formula & space group & system & method & remark & volume [Å³/atom] & experiment \\
\hline
rhombohedral ordered Ge$_{0.2}$Si$_{0.8}$C & R3m, no. 160 & (0001) in-plane biaxial strain of -1.5% & PET-OMat-S (machine-learned potential) & - & 10.5 & - \\
tetragonal TiVO$_{4}$ & I$\bar{4}$m2, no. 119 & initial space group I$\bar{4}$m2 & DFT (PBE) & - & 11.4 & - \\
YScInN3 & I4mm & - & DFT-LDA & - & 12.5 & - \\
trigonal Na$_{3}$TaNb$_{2}$O$_{9}$ & P$\bar{3}$m1, no. 164 & pressure: 10 GPa & DFT (PBE) & - & 12.0 & - \\
CsInHf2O6 & P4/mmm & at 3 GPa & DFT (PBE) & - & 14.0 & - \\
orthorhombic indium(III) arsenide & Cmcm, no. 63 & - & MACE-MPA-0 (machine-learned potential) & doubtful & 24.5 & InAs (F-43m): volume = 27.79 Å³/atom (diffraction) \\
cubic Mo$_{6}$PtAl & Pm$\bar{3}$, no. 200 & [111] axis strained uniaxially by +2.25% & EAM (force field) & - & 16.3 & - \\
trigonal cuprous iodide & P3m1, no. 156 & (0001) in-plane biaxial strain of -1% & r2SCAN+D3(BJ) & - & 25.7 & unstrained CuI (F-43m): volume = 29.08 Å³/atom (diffraction) \\
TaNbCo6 & P-6m2 & +1.5% uniaxial strain along [11-20] & DFT (PBE) & - & 12.0 & - \\
monoclinic Hg$_{6}$Si$_{2}$O$_{7}$ & C2/m, no. 12 & [010] axis strained uniaxially by -1% & DFT (PBEsol) & - & 16.8 & unstrained Hg6Si2O7 (C2/m): volume = 16.74 Å³/atom (diffraction) \\
orthorhombic Fe$_{3}$PtNi$_{8}$ & Pmmm, no. 47 & - & MACE-MPA-0 (machine-learned potential) & - & 11.6 & - \\
open-framework elemental silicon (Si24) & Cmcm, no. 63 & - & DFT-LDA & - & 21.1 & Si (Fd-3m): volume = 20.02 Å³/atom (298 K, diffraction) \\
trigonal TiSnSe$_{4}$ & P3m1, no. 156 & [0001] axis strained uniaxially by +2.25% & r2SCAN+rVV10 & - & 25.1 & - \\
trigonal ordered Mg$_{0.5}$Zn$_{0.5}$O & P3m1, no. 156 & [0001] axis strained uniaxially by +0.8% & rigid-ion Morse (force field) & - & 11.9 & - \\
2H-copper(I) gallium oxide & - & - & rev-vdW-DF2 & - & 11.4 & CuGaO2 (R-3m): volume = 11.32 Å³/atom (diffraction) \\
monoclinic TiSiC$_{2}$ & Pm, no. 6 & - & DFT (PBE) & - & 11.8 & - \\
Ti3WSi8 & Amm2 & - & SevenNet-0 (machine-learned potential) & - & 14.3 & - \\
ZrTiGe2 & R-3m & +1.6% uniaxial strain along [0001] & DFT-LDA & - & 17.8 & - \\
2H-WSe2 & P63/mmc & +1% uniaxial strain along [11-20] & PBE+D3(BJ) & - & 20.0 & unstrained WSe2 (P63/mmc): volume = 20.26 Å³/atom (diffraction) \\
Ti$_{2}$CSn MAX phase & P6$_{3}$/mmc, no. 194 & (0001) in-plane biaxial strain of -0.8% & PET-MAD-S 1.6 (machine-learned potential) & - & 14.8 & - \\
orthorhombic lead zirconate titanate 50/50 & Pmm2, no. 25 & (010) in-plane biaxial strain of -1.2% & PET-MAD-S 1.6 (machine-learned potential) & - & 13.6 & - \\
HfMo2N3 & C2/m & C2/m order with 33% unlike pairs & DFT (PBE) & - & 10.7 & - \\
LaFe5Sn & P63/mmc & - & DFT (PBE) & - & 15.9 & - \\
orthorhombic calcium gallium sulfide & Cccm, no. 66 & [100] axis strained uniaxially by -0.75% & DFT (PBEsol) & - & 21.3 & unstrained CaGa2S4 (P21/c): volume = 22.55 Å³/atom (270 K, diffraction) \\
tetragonal CoCu & P4/nmm, no. 129 & - & EAM (force field) & - & 11.5 & - \\
Sr2ZrTiO6 & I4/m & - & r2SCAN meta-GGA & - & 12.9 & - \\
monoclinic TaNb$_{2}$AsO$_{10}$ & Pm, no. 6 & - & MACE-MPA-0 (machine-learned potential) & - & 14.0 & - \\
B4N3P & R-3m & - & PBE+D3(BJ) & - & 10.9 & - \\
monoclinic Be$_{2}$NiAgAl$_{2}$ & Pm, no. 6 & pressure: 12 GPa & PET-MAD-S 1.6 (machine-learned potential) & - & 11.9 & - \\
tetragonal Ti$_{2}$TaC$_{2}$N & I4mm, no. 107 & - & DFT (PBEsol) & - & 10.1 & - \\
tetragonal W$_{4}$BS & I$\bar{4}$m2, no. 119 & - & DFT (PBE) & - & 14.4 & - \\
orthorhombic RbLiTa$_{2}$O$_{6}$ & Amm2, no. 38 & - & MACE-MPA-0+D3(BJ) (machine-learned potential) & - & 12.9 & - \\